Simulation summary

Within DFT-PBE, Pd₂BiAsBr₂ in P2₁ is found to have a density of 7.044 g/cm³, a mean distance to the nearest neighbour of 2.529 Å, a lattice constant a of 6.206 Å, a lattice constant b of 6.930 Å, a lattice constant c of 7.200 Å and a β of the conventional cell of 91.42 °.

Fe2Co2NiPd in P3m1 (1 + 1 superlattice) was studied in DFT-PBEsol, where its density equals 9.475 g/cm³, its mean distance to the nearest neighbour equals 2.476 Å, its lattice constant a equals 2.549 Å, its lattice constant c equals 12.30 Å, its mean distance from Ni to its 12 nearest neighbours equals 2.507 Å and its mean distance from Pd to its 12 nearest neighbours equals 2.595 Å.

Within DFT-PBEsol, zinc blende GaAs in F4̄3m is found to have a density of 5.301 g/cm³, a mean distance to the nearest neighbour of 2.450 Å, a lattice constant a of 5.659 Å and a mean distance from As to its 4 nearest neighbours of 2.450 Å. Experimentally, it has a density of 5.32 g/cm³ (semi-insulating) and a = 5.653 Å (cubic zinc blende, XRD peak at bulk reference position).

InAl3As2P2 in Amm2 (1 + 1 superlattice) was studied in DFT (r2SCAN), where its density equals 3.698 g/cm³, its mean distance to the nearest neighbour equals 2.421 Å, its lattice constant a equals 4.019 Å, its lattice constant b equals 8.018 Å, its lattice constant c equals 11.36 Å and its mean distance from As to its 4 nearest neighbours equals 2.486 Å.

BaGa4 in I4/mmm was studied in DFT-PBEsol, where its density equals 6.359 g/cm³, its mean distance to the nearest neighbour equals 2.775 Å, its lattice constant a equals 4.538 Å, its lattice constant c equals 10.56 Å and its mean distance from Ga to its 4 nearest neighbours equals 2.634 Å. In experiments on it, a = 4.56, c = 10.81 Å (diffraction).

Co2Ni2SiGe3 in P1 (2 + 2 superlattice) was studied in DFT-PBE, where its density equals 7.622 g/cm³, its mean distance to the nearest neighbour equals 2.327 Å, its lattice constant a equals 5.346 Å, its lattice constant b equals 5.952 Å, its lattice constant c equals 6.589 Å and its mean distance from Ni to its 10 nearest neighbours equals 2.578 Å.

PbGeC2 in P63mc was studied in DFT-PBE, where its density equals 8.196 g/cm³, its mean distance to the nearest neighbour equals 2.066 Å, its lattice constant a equals 3.501 Å, its lattice constant c equals 11.60 Å and its mean distance from Ge to its 4 nearest neighbours equals 2.075 Å.

ordered Ta₀.₅Nb₀.₅W₂ in Cmmm ((1,1) superlattice) was studied in DFT-PBEsol, where its density equals 17.22 g/cm³, its mean distance to the nearest neighbour equals 2.725 Å, its lattice constant a equals 3.179 Å, its lattice constant b equals 4.523 Å, its lattice constant c equals 13.53 Å and its mean distance from Ta to its 8 nearest neighbours equals 2.775 Å.

Within DFT-PBEsol, CuPt-ordered GaP₀.₅As₀.₅ is found to have a density of 4.771 g/cm³, a mean distance to the nearest neighbour of 2.380 Å, a lattice constant a of 3.923 Å, a lattice constant c of 19.22 Å and a mean distance from Ga to its 4 nearest neighbours of 2.403 Å.

Hf₂Zr₂NbVN₆ in P3m1 ((1,1) superlattice) was studied in DFT-PBE (remark: not the ground state), where its density equals 9.446 g/cm³, its mean distance to the nearest neighbour equals 2.216 Å, its lattice constant a equals 3.185 Å, its lattice constant c equals 15.36 Å, its mean distance from V to its 6 nearest neighbours equals 2.163 Å and its mean distance from Nb to its 6 nearest neighbours equals 2.243 Å.

Within r2SCAN+D3(BJ), Sn2Ge2S3Se4Te in P3m1 (4 + 4 superlattice) is found to have a density of 5.334 g/cm³, a mean distance to the nearest neighbour of 2.597 Å, a lattice constant a of 3.670 Å, a lattice constant c of 49.22 Å, a mean distance from Sn to its 6 nearest neighbours of 2.661 Å and a mean distance from Ge to its 6 nearest neighbours of 2.575 Å.

Within DFT-PBE, CdZnSeS in P-4m2 (4 + 4 superlattice) is found to have a density of 4.861 g/cm³, a mean distance to the nearest neighbour of 2.478 Å, a lattice constant a of 4.099 Å, a lattice constant c of 23.49 Å, a mean distance from Se to its 4 nearest neighbours of 2.569 Å and a mean distance from S to its 4 nearest neighbours of 2.480 Å.

HfZrAlAsTe₂ in P4̄m2 ((2,2) superlattice) was studied in DFT-PBE, where its density equals 7.935 g/cm³, its mean distance to the nearest neighbour equals 2.861 Å, its lattice constant a equals 3.855 Å, its lattice constant c equals 17.66 Å, its mean distance from Zr to its 8 nearest neighbours equals 2.937 Å and its mean distance from Hf to its 8 nearest neighbours equals 2.922 Å.

Within DFT-PBEsol, Cd2PCl in P3m1 is found to have a density of 4.448 g/cm³, a mean distance to the nearest neighbour of 2.529 Å, a lattice constant a of 4.289 Å, a lattice constant c of 6.826 Å and a mean distance from P to its 4 nearest neighbours of 2.477 Å.

Within PBE+D3(BJ), Hf2S2TeSe in P3m1 (2 + 2 superlattice) is found to have a density of 7.264 g/cm³, a mean distance to the nearest neighbour of 2.613 Å, a lattice constant a of 3.687 Å, a lattice constant c of 24.38 Å, a mean distance from Se to its 3 nearest neighbours of 2.674 Å and a mean distance from Te to its 3 nearest neighbours of 2.878 Å.

NiPtPd₂Si₄ in Pm ((1,1) superlattice) was studied in DFT-PBE, where its density equals 8.312 g/cm³, its mean distance to the nearest neighbour equals 2.396 Å, its lattice constant a equals 5.521 Å, its lattice constant b equals 3.496 Å, its lattice constant c equals 5.993 Å and its β of the conventional cell equals 90.27 °.

SnPtSe₂S₂ in Cm ((3,3) superlattice) was studied in rev-vdW-DF2, where its density equals 6.611 g/cm³, its mean distance to the nearest neighbour equals 2.500 Å, its lattice constant a equals 34.17 Å, its lattice constant b equals 3.725 Å, its lattice constant c equals 6.434 Å and its β of the conventional cell equals 99.51 °.

Within PBE+D3(BJ), NbWSe₂S₂ in P6̄m2 ((2,2) superlattice) is found to have a density of 7.218 g/cm³, a mean distance to the nearest neighbour of 2.499 Å, a lattice constant a of 3.288 Å, a lattice constant c of 12.26 Å, a mean distance from S to its 3 nearest neighbours of 2.462 Å and a mean distance from Se to its 3 nearest neighbours of 2.535 Å.

Na₂BiSbS₃Te in Cm ((3,3) superlattice) was studied in DFT-PBE, where its density equals 4.750 g/cm³, its mean distance to the nearest neighbour equals 2.804 Å, its lattice constant a equals 14.24 Å, its lattice constant b equals 4.136 Å, its lattice constant c equals 21.65 Å and its β of the conventional cell equals 98.98 °.

ordered Ta₀.₅Nb₀.₅SiC₂ in P3m1 ((1,1) superlattice) was studied in DFT-PBEsol, where its density equals 6.441 g/cm³, its mean distance to the nearest neighbour equals 1.956 Å, its lattice constant a equals 3.204 Å, its lattice constant c equals 10.96 Å, its mean distance from Ta to its 4 nearest neighbours equals 2.071 Å and its mean distance from Nb to its 4 nearest neighbours equals 2.072 Å.

MnNi₆Co in Amm2 was studied in DFT-PBEsol, where its density equals 9.111 g/cm³, its mean distance to the nearest neighbour equals 2.436 Å, its lattice constant a equals 3.483 Å, its lattice constant b equals 6.990 Å, its lattice constant c equals 6.978 Å and its mean distance from Ni to its 8 nearest neighbours equals 2.457 Å.

Within DFT-PBE, AgCuNiIn in P4/mmm ((2,2) superlattice) is found to have a density of 9.298 g/cm³, a mean distance to the nearest neighbour of 2.726 Å, a lattice constant a of 4.100 Å, a lattice constant c of 14.66 Å, a mean distance from Cu to its 12 nearest neighbours of 2.825 Å and a mean distance from Ni to its 12 nearest neighbours of 2.775 Å.

Within DFT-PBEsol, ordered TiMo₀.₅W₀.₅SeS in P3m1 ((1,1) superlattice) is found to have a density of 8.202 g/cm³, a mean distance to the nearest neighbour of 2.455 Å, a lattice constant a of 3.247 Å, a lattice constant c of 13.25 Å, a mean distance from Mo to its 6 nearest neighbours of 2.518 Å and a mean distance from W to its 6 nearest neighbours of 2.522 Å.

Within DFT (r2SCAN), Ag₃Au₃InSn in P6̄m2 ((1,1) superlattice) is found to have a density of 12.73 g/cm³, a mean distance to the nearest neighbour of 2.924 Å, a lattice constant a of 6.065 Å, a lattice constant c of 4.702 Å, a mean distance from Sn to its 12 nearest neighbours of 2.990 Å and a mean distance from In to its 12 nearest neighbours of 2.989 Å.